{"formula": "discandium carbide", "sg": "R3̄m, no. 166", "case": "(112̄0) facet, 13.2 Å thin film", "xc": "r2SCAN meta-GGA", "work function [eV]": 2.8}
{"formula": "CuNiCo₄", "sg": "P3m1, no. 156", "xc": "DFT (PBEsol)", "transverse speed of sound in a polycrystal [km/s]": 3.221, "elastic Debye temperature [K]": 489.1}
{"formula": "GaAsO4", "sg": "C2221", "xc": "MACE-MPA-0+D3(BJ) (machine-learned potential)", "volume [Å³ per atom]": 15, "observed": "GaAsO4 (P3121): volume = 13.63 Å³/atom (293 K, diffraction)"}
{"formula": "MnLi₂F₅", "sg": "P1̄, no. 2", "case": "Cl-on-F substitution (Cl_F) (next to 2 Li and 2 Mn), substitution level 1/20", "xc": "r2SCAN+rVV10", "net spin moment of the cell [μB]": 0.000, "largest spin moment on one atom [μB]": 3.380}